tetragonal As1 Nb1 Si1 (P4/nmm), biaxial ε∥ = -1%, (110) plane; HSE; volume 16 Å³/atom [experiment: unstrained As1 Nb1 Si1 (P4/nmm): volume = 16.04 Å³/atom (diffraction)]
IrNiCu (I4mm); OFR2; volume 12 Å³/atom
rhombohedral K1 Lu1 O2 (R3̄m); SevenNet-l3i5 (machine-learned potential); volume 15 Å³/atom
trigonal Ag1 As2 Cd1 La1 (P3m1); GGA-PBEsol; volume 23 Å³/atom
hexagonal In1 N1 Zr2 (P6₃/mmc), biaxial ε∥ = +2%, (112̄0) plane; GGA-PBEsol; volume 18 Å³/atom
rhombohedral Al1 Ga3 Mg2 O8 (R3m), biaxial ε∥ = -0.75%, (0001) plane; r²SCAN; volume 10 Å³/atom
cubic Ba1 Bi1 K1 O6 W1 (F4̄3m); PET-OMAD-S (machine-learned potential); volume 15 Å³/atom
ScNbRuFe (F-43m); GGA-PBEsol; volume 15 Å³/atom
rhombohedral Mg3 Zr2 (R3̄m), biaxial ε∥ = +1%, (0001) plane; HSE; volume 24 Å³/atom
tetragonal Co3 Ni1 O4 Te4 (I4mm); GGA-PBEsol; volume 17 Å³/atom
triclinic Cl1 F3 Pt2 S2 (P1); rVV10; volume 19 Å³/atom
orthorhombic Al1 Ga1 Pd1 Ru1 (Pmmm); r²SCAN; volume 14 Å³/atom